Computed values

Within DFT (LDA), Hg2SnSe2Te (I4/mmm) (on the lattice of Pb2SnSe2Te) is found to have a mean density of states in a window of roughly ±0.2 eV centred on E_F of 0.357 states/eV per atom.

Rh3Ti (Pm-3m, cubic) (lattice fixed to that of HfRh3) was studied in DFT (PBEsol), where its mean density of states in a window of roughly ±0.2 eV centred on E_F equals 0.971 states/eV per atom and its mean carrier speed at the Fermi energy equals 3.848 10⁵ m/s.

Within DFT (PBE), SrAg4CS (P-6m2, hexagonal) is found to have a mean density of states in a window of roughly ±0.2 eV centred on E_F of 0.226 states/eV per atom.

RbTlTe2 (P63/mmc) was studied in WC (remark: doubtful), where its mean density of states in a window of roughly ±0.2 eV centred on E_F equals 0.314 states/eV per atom.

Within DFT (PBEsol), K6CSe (P-6m2, hexagonal) (remark: doubtful) is found to have a mean density of states in a window of roughly ±0.2 eV centred on E_F of 0.441 states/eV per atom.

Al3Zr4 (P6/mmm, hexagonal) (biaxially strained by -1.2% in the (0001) plane) was studied in DFT (PBEsol), where its mean density of states in a window of roughly ±0.2 eV centred on E_F equals 0.541 states/eV per atom, its total energy per atom referenced to zero strain equals 4.300 meV/atom and its average in-plane normal stress (+ tensile, − compressive) equals -3.061 GPa.

ordered Ga0.25Al0.75 (C2/m, monoclinic) (+3% biaxial strain in (001), no Poisson relaxation) was studied in DFT (PBE), where its mean density of states in a window of roughly ±0.2 eV centred on E_F equals 0.415 states/eV per atom, its total energy per atom referenced to zero strain equals 13.29 meV/atom and its average in-plane normal stress (+ tensile, − compressive) equals 3.907 GPa.

In the lab, MnPt (P4/mmm) shows an ordered moment of 4.3 μB (powder, for Mn, 295 K, neutron diffraction). MnPt (P4/mmm) was studied in DFT (PBEsol) (remark: not the ground state), where its mean density of states in a window of roughly ±0.2 eV centred on E_F equals 0.577 states/eV per atom, its mean carrier speed at the Fermi energy equals 4.972 10⁵ m/s, its near-E_F spin polarization equals -11.43 %, its highest spin magnetic moment among all atomic sites equals 3.731 μ_B, its Drude plasma energy ħω_p averaged over directions equals 6.013 eV and its Drude ħω_p (ab-plane component) equals 5.378 eV.

WTi (Cmmm, orthorhombic) (biaxially strained by -3% in the (001) plane) was studied in DFT (PBEsol), where its mean density of states in a window of roughly ±0.2 eV centred on E_F equals 1.412 states/eV per atom, its mean carrier speed at the Fermi energy equals 4.046 10⁵ m/s, its total energy per atom referenced to zero strain equals 29.37 meV/atom and its average in-plane normal stress (+ tensile, − compressive) equals -10.74 GPa.

Within DFT (PBE), Cu3Ni (Pm-3m, cubic) (lattice fixed to that of PtCu3) (remark: doubtful) is found to have a mean density of states in a window of roughly ±0.2 eV centred on E_F of 0.608 states/eV per atom.

HgTi3 (Pm-3m) was studied in DFT (r2SCAN), where its mean density of states in a window of roughly ±0.2 eV centred on E_F equals 1.128 states/eV per atom and its mean carrier speed at the Fermi energy equals 2.449 10⁵ m/s.

As measured, unstrained Co5La (P6/mmm) has an ordered moment of 1.76 μB (for Co, 293 K, time-of-flight neutron powder diffraction). Within DFT (PBEsol), CaCu5-type Co5La (biaxially strained by -1.2% in the (11-20) plane) is found to have a mean density of states in a window of roughly ±0.2 eV centred on E_F of 1.591 states/eV per atom, a near-E_F spin polarization of -78.36 %, a highest spin magnetic moment among all atomic sites of 1.453 μ_B, a total energy per atom referenced to zero strain of 2.326 meV/atom and an average in-plane normal stress (+ tensile, − compressive) of -2.262 GPa.

Within DFT (PBE), MnSiSb2 (P3m1, trigonal) (biaxially strained by +1.5% in the (0001) plane) is found to have a mean density of states in a window of roughly ±0.2 eV centred on E_F of 0.481 states/eV per atom, a mean carrier speed at the Fermi energy of 4.206 10⁵ m/s, a near-E_F spin polarization of -35.54 % and a highest spin magnetic moment among all atomic sites of 3.358 μ_B.

Within vdW-DF-C09, Cr2NbMoN4 (P3m1) (+1.5% biaxial strain in the (0001) plane, other dimensions held) is found to have a mean density of states in a window of roughly ±0.2 eV centred on E_F of 0.506 states/eV per atom.

Within rSCAN, RuTaBa2O6 (P4/mmm, tetragonal) is found to have a mean density of states in a window of roughly ±0.2 eV centred on E_F of 0.205 states/eV per atom, a near-E_F spin polarization of -78.12 % and a highest spin magnetic moment among all atomic sites of 0.806 μ_B.

Within DFT (PBEsol), Fe3NiB4 (Imm2) (-1% uniaxial strain along [001]) is found to have a mean density of states in a window of roughly ±0.2 eV centred on E_F of 0.541 states/eV per atom, a near-E_F spin polarization of -55.54 %, a highest spin magnetic moment among all atomic sites of 1.339 μ_B, a total energy per atom referenced to zero strain of 1.119 meV/atom and a uniaxial stress σ (positive in tension) of -4.500 GPa.